DFT results

WPt (space group R-3m) was studied in SevenNet-l3i5 (machine-learned potential), where its volume per atom equals 16 Å^3/atom.
Experiment gives unstrained TeO2 (P41212) a static permittivity of 23.44 (single crystal). Within PBEsol, α-tellurium dioxide (space group P4_12_12) (-2.4% uniaxial strain along [110]) is found to have a static k value of 26.
Within rev-vdW-DF2, WMoTe4 (space group P-3m1) is found to have a lattice parameter along the a axis of 3.535 Å, a lattice parameter c of 28.18 Å, a mass per unit volume of 8.607 g/cc, an avg. NN distance r_NN of 2.734 Å, a minimum first-shell distance around W of 2.737 Å and a maximum distance from W to its first-shell neighbors of 2.737 Å.
Li7VSn (space group Cmmm) was studied in PBE, where its maximum local spin moment equals 0.000 μ_B.
In the lab, InSb (F-43m) shows a volume of 33.85 Å³/atom (diffraction). Within r2SCAN+D3(BJ)-ATM+SOC, indium(III) antimonide is found to have a volume per atom of 35 Å^3/atom.
Within PBE, AgCuAl2 (space group R3m) is found to have a density of states N(E) averaged over approximately E_F ± 0.2 eV of 0.296 states/eV per atom, a free-carrier plasma energy averaged over all directions of 7.393 eV, a ħω_p,ab of 7.515 eV, an intraband plasma energy for polarisation parallel to the c axis of 7.143 eV, a directionally averaged resistivity–mean free path product of 9.671 10⁻¹⁶ Ω m² and an in-plane ρλ product of 9.374 10⁻¹⁶ Ω m².
In experiments on unstrained CrNbO4 (alloy, P42/mnm), the band gap is 2.39 eV (UV-vis diffuse reflectance). Within PBEsol, chromium niobate (space group I-4m2) (+1% biaxial strain in the (001) plane) is found to have a calculated band gap E_g of 0.0 eV.
Within PBE, SiC7 (space group P-43m) (+0.8% biaxial strain in the (001) plane) (remark: without LO-TO splitting) is found to have an ω_max(Γ) of 1199 cm-1.
Cd2HgS2Se (space group P3m1) was studied in PBE0@PBE, where its calculated min. direct gap equals 1.604 eV.
BaCl2 (space group P-62m) (-1.5% uniaxial strain along [11-20], other dimensions held) was studied in SevenNet-l3i5+D3(BJ) (machine-learned potential), where its lowest Γ-point phonon frequency excluding acoustic modes (imaginary reported as negative) equals 39.78 cm-1.
Ba2SnTiO6 (space group Fm-3m) (+1% biaxial strain in the (001) plane) was studied in rigid-ion Morse (force field) (remark: without LO-TO splitting), where its ω_max(Γ) equals 786 cm-1.
Ta3SiC4 (space group P-43m) was studied in r²SCAN, where its mass per unit volume equals 9.749 g/cc, its avg. NN distance r_NN equals 1.984 Å, its lattice parameter along the a axis equals 4.724 Å and its average distance from the Ta site to its 4 nearest neighbors equals 2.091 Å.
TaWMoP3 (space group P-6) was studied in PBEsol, where its lattice parameter along the a axis equals 5.621 Å, its lattice parameter c equals 3.208 Å, its mass per unit volume equals 10.47 g/cc and its avg. NN distance r_NN equals 2.458 Å.
Within PBE, Ca2ZnO3 (space group Immm) (+2.4% biaxial strain in the (001) plane) is found to have an energy relative to the unstrained structure of 10.27 meV atom⁻¹ and an average in-plane normal stress (+ tensile, − compressive) of 5.404 GPa.
Within HSEsol, Hf2GeSiO8 (space group I-4m2) (on the lattice of Hf2SnSiO8) is found to have a calculated band gap E_g of 6.0 eV.
TaTiIr2 (space group P4/mmm) was studied in optB88-vdW, where its volume per atom equals 16 Å^3/atom.